| formula | symmetry | case | method | remark | result | experiment |
|---|---|---|---|---|---|---|
| AsBa2Bi2Ca2Hg2P | Cm | - | PBEsol | - | energy of formation -0.83 eV/atom | - |
| niobium(IV) oxide (NbO2) | I4_1/amd | - | HSE06 | - | volume 11.6 Å³/atom | NbO2 (I41/a): volume 11.72 Å³/atom (diffraction) |
| Fe3Mn2Pd3 | Pmmm | +1.6% biaxial strain in the (001) plane | r²SCAN | not the ground state | longest distance from Fe to its first shell of neighbours 2.849 Å; strain normal to the (001) plane -1.731 % | - |
| IrNi2PtSc2 | P1 | - | BEEF-vdW | doubtful: it includes the strain energy of another functional's geometry | energy relative to the C2/m order 18.34 meV/atom | - |
| BrI2Ti | Ama2 | +1% uniaxial strain along [010] | LDA | doubtful: the k-mesh, or the interpolation on it, may be too coarse | density of states within about 0.2 eV of the Fermi level 1.155 states/eV per atom; spin polarisation near the Fermi level 83.29 %; largest spin moment on one atom 0.528 μB | - |
| Mn2Ni2Au | P4/mbm | - | HISS | - | net moment 1.85 μB/atom | - |
| Co4Fe2Pd | R3m | - | PBEsol | - | spin polarisation near the Fermi level -58.55 %; largest spin moment on one atom 2.466 μB | - |
| CsCl-type iron monoaluminide | - | - | r²SCAN | - | volume 11.6 Å³/atom | volume 12.32 Å³/atom (diffraction) |
| Co4FePt | F-43m | - | HSE06 | doubtful: the run may have ended in a false, metastable or unconverged electronic or spin state; without LO-TO splitting | top optical phonon 383 cm-1 | - |
| AlCLi | P6_3/mmc | - | r²SCAN | - | hole mass (harmonic mean over directions) 0.613 m_e | - |
| tetragonal barium molybdate(VI) | - | -1.5% uniaxial strain along [100] | PBEsol | - | volume 16.3 Å³/atom | unstrained BaMoO4 (I41/a): volume 16.67 Å³/atom (298 K, diffraction) |
| Cl6Cs2FeLi | Fm-3m | - | WC | not the ground state | largest spin moment on one atom 3.898 μB | - |